{"formula": "C6H4ClNO2", "sg": "P-1", "case": "at a pressure of 1.5 GPa", "xc": "rVV10", "effective mass of electrons [m0]": 1.30}
{"formula": "ordered Cd0.6Mg0.4S0.8Se0.2", "sg": "Imm2", "xc": "r2SCAN meta-GGA", "hole effective mass (harmonic mean over directions) [m0]": 0.502}
{"formula": "Cu2ZnO4", "sg": "Fd-3m", "xc": "DFT (PBEsol)", "remark": "doubtful: the run may have ended in a false, metastable or unconverged electronic or spin state", "ΔHf [eV/atom]": -0.7}
{"formula": "NiCo3", "sg": "P-6m2", "case": "+0.5% (0001) biaxial strain", "xc": "PBEsol+SOC", "net spin moment [Bohr magnetons per atom]": 1.4}
{"formula": "InMnNb", "sg": "P63/mmc", "xc": "DFT (PBEsol)", "remark": "doubtful", "spin polarisation in the vicinity of the Fermi level [%]": -10.11}
{"formula": "Ca3Sr3SeTeS4", "sg": "C2", "xc": "DSH", "calculated energy gap [eV]": 3.5}
{"formula": "Pb4Pt4PdNi3", "sg": "I4mm", "case": "biaxially strained by +3% in the (100) plane, cell otherwise fixed", "xc": "DFT (PBEsol)", "density of states within about 0.4 eV of the Fermi energy [states/eV per atom]": 0.889, "strain-induced change in total energy [meV/atom]": 23.36, "mean in-plane stress σ∥ (positive = tensile) [GPa]": 6.466}
{"formula": "TiW2AlC2", "sg": "P63/mmc", "case": "+3% biaxial strain in the (0001) plane", "xc": "SevenNet-l3i5 (machine-learned potential)", "mean atomic volume [A^3/atom]": 13}
{"formula": "cubic rubidium tantalate", "xc": "HSE06 hybrid DFT", "mean atomic volume [A^3/atom]": 13, "observed": "RbTaO3 (C2/m): volume 16.53 Å³/atom (diffraction)"}
{"formula": "Al5RhNi4", "sg": "P4/mmm", "xc": "HSE06 hybrid DFT", "calculated energy gap [eV]": 0.0}
{"formula": "Ru2TaZrBa4O12", "sg": "R-3m", "case": "-0.5% (0001) biaxial strain", "xc": "r2SCAN meta-GGA", "density of states within about 0.4 eV of the Fermi energy [states/eV per atom]": 0.226, "spin polarisation in the vicinity of the Fermi level [%]": -99.00, "largest local spin magnetic moment μ_spin [Bohr magnetons]": 0.948, "strain-induced change in total energy [meV/atom]": 0.512, "mean in-plane stress σ∥ (positive = tensile) [GPa]": -1.169}
{"formula": "VZr3C2P2", "sg": "P-3m1", "xc": "HSEsol", "density of states within about 0.4 eV of the Fermi energy [states/eV per atom]": 0.310}
{"formula": "SnAsTe3", "sg": "P21/m", "xc": "TPSS", "R(589 nm) [%]": 56.18, "refractive index at 589 nm": 4.082, "extinction coefficient k at 589 nm": 3.382, "refractive index at 193 nm": 0.850, "extinction coefficient k at 193 nm": 1.910}
{"formula": "Mn3Al", "sg": "P63/mmc", "xc": "PBEsol+DMFT", "remark": "not the ground state", "largest long-lived d-shell local moment in the paramagnetic state [Bohr magnetons]": 1.418, "maximum instantaneous local moment of a d shell [Bohr magnetons]": 2.384, "mass enhancement m*/m": 3.206}
{"formula": "PbBa4SeI2", "sg": "P2/m", "xc": "LAK", "R(589 nm) [%]": 22.59, "refractive index at 589 nm": 2.321, "extinction coefficient k at 589 nm": 0.982, "refractive index at 193 nm": 1.613, "extinction coefficient k at 193 nm": 1.283}
{"formula": "SnClI", "sg": "Pnma", "xc": "vdW-DF2", "mean atomic volume [A^3/atom]": 37}
{"formula": "Cu4SiGeTe6", "sg": "Cm", "case": "-0.8% biaxial strain in the (100) plane", "xc": "r2SCAN+SOC", "density of states within about 0.4 eV of the Fermi energy [states/eV per atom]": 0.190}
{"formula": "SrO2", "sg": "Pnma", "case": "+0.8% biaxial strain in the (001) plane", "xc": "DFT (PBEsol)", "mean atomic volume [A^3/atom]": 17, "observed": "unstrained SrO2 (I4/mmm): volume 13.76 Å³/atom (diffraction)"}
{"formula": "RuTiSi", "sg": "P-62m", "xc": "mBEEF", "density of states within about 0.2 eV of the Fermi energy [states/eV per atom]": 0.545}
{"formula": "S", "sg": "P3221", "case": "+4.5% biaxial strain in the (11-20) plane", "xc": "r2SCAN meta-GGA", "remark": "doubtful", "effective mass of electrons [m0]": 0.69}
{"formula": "Hg3Pb2SeTe4", "sg": "Immm", "xc": "PET-OMat-S (machine-learned potential)", "ΔHf [eV/atom]": -0.2}
{"formula": "IrSi4O10", "sg": "P4/ncc", "xc": "DD-r2SCANH", "net spin moment [Bohr magnetons per atom]": 0.2}
{"formula": "MnLaSbO6", "sg": "P312", "case": "-1% (0001) biaxial strain", "xc": "HSE06 hybrid DFT", "net spin moment [Bohr magnetons per atom]": 0.3}
{"formula": "PbV12As3", "sg": "Fm-3", "xc": "PET-MAD-S 1.6 (machine-learned potential)", "ΔHf [eV/atom]": -0.3}